Calculated properties

Cd1 Mg5 O6 (No. 12), (001) biaxial strain, ε = +1.5% by PBEsol -> cell volume per atom 10 Å3/atom
Al1 In1 O6 Zn3 (No. 160), uniaxial strain ∥ [0001]: +2% by HSE06+D3(BJ) -> computed bandgap 3.0 eV
B2 AuMg (Pm-3m) by PET-OMat-S (machine-learned potential) -> bulk modulus B 81 GPa
Cs1 Lu1 O6 Ti2 (No. 38), under an applied pressure of 4.5 GPa by AM05 -> computed Eg (direct) 2.824 eV
Ti4VN5 (R-3m) by PBEsol -> cell volume per atom 9 Å3/atom
FePt (Pm-3m) by SCAN (remark: not the ground state) -> net magnetization 1.8 μ_B/atom [experimental value: FePt (P4/mmm): saturation moment per atom = 1.7 μB (magnetization)]
KLiTaNbO6 (C2) by optB88-vdW -> formation energy -2.9 eV atom⁻¹
P2 Pb1 Sn1 (No. 160), (0001) biaxial strain, ε = +1.5% by PBE+D3(BJ) (remark: without LO-TO splitting) -> maximum zone-center phonon frequency (no LO-TO splitting) 362 cm⁻¹